DFT results

In the lab, unstrained Na2TiF6 (P321) shows a refractive index of 1.419 (at 589 nm, middle principal value). At the r2SCAN level, Na₂TiF₆ (disodium hexafluorotitanate) in P6̄2m, #189 (lattice fixed to that of Na₂ZrF₆) shows a mean electronic relative permittivity of 2.577, a long-wavelength refractive index (mean over directions) of 1.605 and a birefringence (extraordinary less ordinary index) of 0.141.

At the r2SCAN level, Cd₃S₂Se in R3m, #160 (remark: doubtful) shows a mean electronic relative permittivity of 5.779 and a long-wavelength refractive index (mean over directions) of 2.404.

According to PBEsol, Ca3PI3 in Pm (on the lattice of Cd3PI3) (remark: doubtful) has a mean electronic relative permittivity of 5.014 and a long-wavelength refractive index (mean over directions) of 2.239.

According to PBEsol, Ba₂BeN₂ in I4/mmm, #139 (under uniaxial strain of +1.5% in the [100] direction) (remark: doubtful) has a mean electronic relative permittivity of 6.729 and a long-wavelength refractive index (mean over directions) of 2.594.

At the AM05 level, Rb₂Li₂ThO₄ in C2/m, #12 shows a mean electronic relative permittivity of 3.430 and a long-wavelength refractive index (mean over directions) of 1.852.

At the r2SCAN+D3(BJ) level, CsAlTe2 in C2/c shows a mean electronic relative permittivity of 4.498 and a long-wavelength refractive index (mean over directions) of 2.121.

According to r2SCAN+D3(BJ)-ATM, BaAs2B2O7 in R32 has a mean electronic relative permittivity of 3.431, a long-wavelength refractive index (mean over directions) of 1.852 and a birefringence (extraordinary less ordinary index) of -0.125.

In experiments on CaCd2Sb2 (P-3m1) at ambient pressure, the thermal conductivity is 1.06 W/(m K) (295 K, less the electrons' part, measured total less a negligible Wiedemann-Franz part). According to r2SCAN, CaCd2Sb2 in P-3m1 (at 4 GPa) (remark: doubtful) has a mean electronic relative permittivity of 13.24, a mean lattice thermal conductivity at 300 K of 2.912 W/(m K), a lattice thermal conductivity across the c axis at 300 K of 3.030 W/(m K), a lattice thermal conductivity along the c axis at 300 K of 2.673 W/(m K), a mean lattice thermal conductivity at 300 K with a single isotope of each element of 2.929 W/(m K) and a long-wavelength refractive index (mean over directions) of 3.638.

At the PBEsol+D3(BJ) level, RbO₂Cl in Cmcm, #63 ([001]–[100] shear strain: +5.4%) shows a mean electronic relative permittivity of 2.709 and a long-wavelength refractive index (mean over directions) of 1.646.

According to r2SCAN, AgAlTeSe in I2₁2₁2₁, #24 has a mean electronic relative permittivity of 6.847 and a long-wavelength refractive index (mean over directions) of 2.617.

According to PBEsol, ScSbSe3 in P21/m (remark: doubtful) has a mean electronic relative permittivity of 13.31, a mean lattice thermal conductivity at 300 K of 1.885 W/(m K), a mean lattice thermal conductivity at 300 K with a single isotope of each element of 1.893 W/(m K) and a long-wavelength refractive index (mean over directions) of 3.649.

At the SOGGA level, Na₂HfZr₃N₆ in Cm, #8 shows a mean electronic relative permittivity of 8.125 and a long-wavelength refractive index (mean over directions) of 2.850.

At the r2SCAN+D3(BJ) level, SbNSe in P2₁/c, #14 (remark: doubtful: it relaxed to a cell whose proportions differ from the given one's by over 8%) shows a mean electronic relative permittivity of 5.383 and a long-wavelength refractive index (mean over directions) of 2.320.

At the AM05 level, Mg₂SnSiN₄ in I4̄2m, #121 shows a mean electronic relative permittivity of 5.276, a long-wavelength refractive index (mean over directions) of 2.297 and a birefringence (extraordinary less ordinary index) of -0.184.

At the PBEsol level, RbKMgGeO4 in I-4 shows a mean electronic relative permittivity of 2.899, a long-wavelength refractive index (mean over directions) of 1.703 and a birefringence (extraordinary less ordinary index) of -0.014.

According to PBEsol, Rb₂AsI₅ in I4mm, #107 has a mean electronic relative permittivity of 4.620, a long-wavelength refractive index (mean over directions) of 2.150 and a birefringence (extraordinary less ordinary index) of -0.295.